Calculated properties

We ran PBE on CoFe6Ti4Ge6 (Im-3m) and found that its mean atomic volume is 13.4 Å³/atom.
We ran PBEsol on Sr5Si3 (I4/mcm) and found that its mean atomic volume is 31.1 Å³/atom. In experiments on it, the volume is 32.17 Å³/atom (298 K, diffraction).
We ran PBEsol on 3C-SiC (F-43m) and found that its mean atomic volume is 10.3 Å³/atom. In the lab, SiC (F-43m) shows a volume of 10.35 Å³/atom (diffraction).
When Nb (Fm-3m) is calculated with PBE, the mean atomic volume is 18.7 Å³/atom. In the lab, Nb (Im-3m) shows a volume of 18.56 Å³/atom (diffraction).
We ran r2SCAN on BaCaTa2O6 (P4/mmm) (at 10 GPa) and found that its mean atomic volume is 12.7 Å³/atom.
We ran MACE-MPA-0 (machine-learned potential) on IrNiSi (F-43m) and found that its mean atomic volume is 14.3 Å³/atom.
When Ni3Pd (P4/mmm) is calculated with MEAM (force field), the mean atomic volume is 12.0 Å³/atom.
We ran rev-vdW-DF2 on SiSSe (P3m1) and found that its mean atomic volume is 20.0 Å³/atom.
When HfSi2C3 (P3m1) is calculated with rev-vdW-DF2, the mean atomic volume is 11.7 Å³/atom.
When AlGaAs2 (P3m1) is calculated with GFN1-xTB (tight binding), the mean atomic volume is 22.8 Å³/atom.
When TaLiO3 (R3) (R3 order with 71% unlike pairs) is calculated with MACE-MPA-0 (machine-learned potential), the mean atomic volume is 12.5 Å³/atom. As measured, TaLiO3 (R3c) has a volume of 10.56 Å³/atom (diffraction).
We ran SevenNet-l3i5 (machine-learned potential) on La2TiNiS6 (Fm-3m) and found that its mean atomic volume is 20.3 Å³/atom.